First-principles data

elpasolite CABB; PET-OMAD-S (machine-learned potential); v_L (polycrystal): 2.734 km/s; polycrystalline shear wave velocity: 1.357 km/s; θ_D from the mean sound velocity: 138.6 K
cubic ClCu4I3 [P-43m, No. 215]; PBEsol; v_L (polycrystal): 3.525 km/s; polycrystalline shear wave velocity: 1.643 km/s; θ_D from the mean sound velocity: 190.2 K
cubic Mo2NbW [Fm-3m, No. 225]; PET-OMAD-S (machine-learned potential); v_L (polycrystal): 5.455 km/s; polycrystalline shear wave velocity: 2.721 km/s; θ_D from the mean sound velocity: 361.7 K
AlSb [F-43m], +3% biaxial strain in the (110) plane; PBEsol; v_L (polycrystal): 4.489 km/s; polycrystalline shear wave velocity: 2.646 km/s; θ_D from the mean sound velocity: 279.7 K [measured: unstrained AlSb (F-43m): longitudinal speed of sound 4.85 km/s (298 K), transverse speed of sound 2.84 km/s, Debye temperature 294 K]
cubic AgAlLi2 [F-43m, No. 216]; PET-OMAD-S (machine-learned potential); v_L (polycrystal): 4.644 km/s; polycrystalline shear wave velocity: 2.554 km/s; θ_D from the mean sound velocity: 342.8 K
rock-salt lead(II) selenide [Fm-3m, No. 225]; PET-OMAD-S (machine-learned potential); v_L (polycrystal): 3.028 km/s; polycrystalline shear wave velocity: 1.609 km/s; θ_D from the mean sound velocity: 175.4 K [measured: longitudinal speed of sound 3200 m/s (300 K, ultrasonic pulse-echo), transverse speed of sound 1760 m/s (NaCl type), Debye temperature 144 K]
alpha-calcium metal, at 1.5 gigapascals; PET-OMAD-S (machine-learned potential); v_L (polycrystal): 4.376 km/s; polycrystalline shear wave velocity: 2.275 km/s; θ_D from the mean sound velocity: 226.3 K [measured: Ca (Fm-3m) at ambient pressure: transverse speed of sound 2.49 km/s; Ca (fcc, Fm-3m) at ambient pressure: Debye temperature 230 K; Ca (α (Cu type, fcc), Fm-3m) at ambient pressure: longitudinal speed of sound 4180 m/s]
pyrite-type MgTe2 [Pa-3]; PET-OMAD-S (machine-learned potential); v_L (polycrystal): 3.670 km/s; polycrystalline shear wave velocity: 2.098 km/s; θ_D from the mean sound velocity: 227.1 K
cubic Mg2Si (dimagnesium silicide) [Fm-3m, No. 225]; PBEsol; v_L (polycrystal): 7.665 km/s; polycrystalline shear wave velocity: 4.795 km/s; θ_D from the mean sound velocity: 569.2 K [measured: Debye temperature 450 K]
tetragonal C2NbZr [P4/mmm, No. 123]; PBEsol; v_L (polycrystal): 8.595 km/s; polycrystalline shear wave velocity: 5.205 km/s; θ_D from the mean sound velocity: 752.4 K
rock-salt lead sulphide, at 2 gigapascals; PET-OMAD-S (machine-learned potential); v_L (polycrystal): 3.477 km/s; polycrystalline shear wave velocity: 1.821 km/s; θ_D from the mean sound velocity: 207.9 K [measured: PbS (Fm-3m) at ambient pressure: transverse speed of sound 2.05 km/s (from the shear modulus and density); PbS (cubic, Fm-3m) at ambient pressure: Debye temperature 227 K (single crystal); PbS (galena, Fm-3m) at ambient pressure: longitudinal speed of sound 3.77 km/s]
NbRu2Al [Fm-3m], at 6 GPa; PET-OMAD-S (machine-learned potential); v_L (polycrystal): 6.753 km/s; polycrystalline shear wave velocity: 3.754 km/s; θ_D from the mean sound velocity: 516.5 K
cubic C3Ge5 [P-43m, No. 215]; PBE; v_L (polycrystal): 6.683 km/s; polycrystalline shear wave velocity: 4.097 km/s; θ_D from the mean sound velocity: 547.7 K
HfTiGe2Si2 [F222]; r2SCAN; v_L (polycrystal): 5.992 km/s; polycrystalline shear wave velocity: 3.689 km/s; θ_D from the mean sound velocity: 481.8 K
LaPb3 [Pm-3m], at 2 GPa; PET-OMAD-S (machine-learned potential); v_L (polycrystal): 2.402 km/s; polycrystalline shear wave velocity: 0.851 km/s; θ_D from the mean sound velocity: 94.47 K
orthorhombic NTiZr [Pmn21, No. 31]; PBEsol; v_L (polycrystal): 7.438 km/s; polycrystalline shear wave velocity: 4.149 km/s; θ_D from the mean sound velocity: 572.3 K
cubic C7Si [P-43m, No. 215]; PET-OMAD-S (machine-learned potential); v_L (polycrystal): 14.79 km/s; polycrystalline shear wave velocity: 9.512 km/s; θ_D from the mean sound velocity: 1642 K
B3 zinc(II) oxide, (111)-plane biaxial strain: +2%; PBEsol; v_L (polycrystal): 5.773 km/s; polycrystalline shear wave velocity: 2.717 km/s; θ_D from the mean sound velocity: 397.2 K [measured: unstrained ZnO (P63mc): transverse speed of sound 2.945 km/s (300 K), Debye temperature 414 K (calorimetric, T→0 limit from published cryogenic heat capacities); unstrained ZnO (zincite, P63mc): longitudinal speed of sound 6.4 km/s]
rock-salt calcium sulphide [Fm-3m, No. 225], at 2 gigapascals; PET-OMAD-S (machine-learned potential); v_L (polycrystal): 6.604 km/s; polycrystalline shear wave velocity: 3.916 km/s; θ_D from the mean sound velocity: 463.3 K
Cu [Fm-3m]; GFN1-xTB (tight binding); v_L (polycrystal): 3.565 km/s; polycrystalline shear wave velocity: 1.539 km/s; θ_D from the mean sound velocity: 215.0 K [measured: longitudinal speed of sound 5.01 km/s (approximate), transverse speed of sound 2325 m/s (fcc), Debye temperature 340 K (approximate value)]
cubic CGe3Si4 [P-43m, No. 215]; PET-OMAD-S (machine-learned potential); v_L (polycrystal): 6.440 km/s; polycrystalline shear wave velocity: 3.533 km/s; θ_D from the mean sound velocity: 448.2 K
cubic BeHg3S4 [P-43m, No. 215]; PBEsol; v_L (polycrystal): 3.763 km/s; polycrystalline shear wave velocity: 1.816 km/s; θ_D from the mean sound velocity: 216.8 K
tetragonal B2NP [P-4m2, No. 115], (001)-plane biaxial strain: -1.5%; PBEsol; v_L (polycrystal): 12.90 km/s; polycrystalline shear wave velocity: 8.168 km/s; θ_D from the mean sound velocity: 1319 K
tetragonal Ag2AlInTe4 [I-4, No. 82]; PBEsol; v_L (polycrystal): 3.450 km/s; polycrystalline shear wave velocity: 1.663 km/s; θ_D from the mean sound velocity: 176.4 K
CsCl-type OsTi; PET-MAD-S 1.6 (machine-learned potential); v_L (polycrystal): 5.045 km/s; polycrystalline shear wave velocity: 2.697 km/s; θ_D from the mean sound velocity: 365.8 K
gamma-CuI [F-43m]; PBEsol; v_L (polycrystal): 3.441 km/s; polycrystalline shear wave velocity: 1.658 km/s; θ_D from the mean sound velocity: 186.8 K [measured: longitudinal speed of sound 2.797 km/s (zincblende, single crystal, 300 K, Hill average of single-crystal constants, ultrasonic pulse), Debye temperature 180 K]
zinc-blende ZnTe; PBEsol; v_L (polycrystal): 3.819 km/s; polycrystalline shear wave velocity: 2.066 km/s; θ_D from the mean sound velocity: 226.2 K [measured: longitudinal speed of sound 3.8 km/s (298 K), Debye temperature 225 K (from low-temperature elastic constants, on a single crystal)]
L12 Pd3Sn; PBEsol; v_L (polycrystal): 4.819 km/s; polycrystalline shear wave velocity: 2.412 km/s; θ_D from the mean sound velocity: 321.7 K
HgTe [F-43m], at 2 GPa; PBEsol; v_L (polycrystal): 2.926 km/s; polycrystalline shear wave velocity: 1.261 km/s; θ_D from the mean sound velocity: 131.8 K [measured: HgTe (F-43m) at ambient pressure: longitudinal speed of sound 2.76 km/s (298 K), Debye temperature 141.5 K]
hexagonal LiNa2Sb [P63mc, No. 186]; PBEsol; v_L (polycrystal): 3.295 km/s; polycrystalline shear wave velocity: 1.631 km/s; θ_D from the mean sound velocity: 184.4 K
B4PN3 [Cm]; PET-OMAD-S (machine-learned potential); v_L (polycrystal): 13.29 km/s; polycrystalline shear wave velocity: 8.363 km/s; θ_D from the mean sound velocity: 1415 K
rhombohedral AlBP2 [R3m, No. 160], (11-20)-plane biaxial strain: -0.5%; PBEsol; v_L (polycrystal): 8.879 km/s; polycrystalline shear wave velocity: 5.241 km/s; θ_D from the mean sound velocity: 690.6 K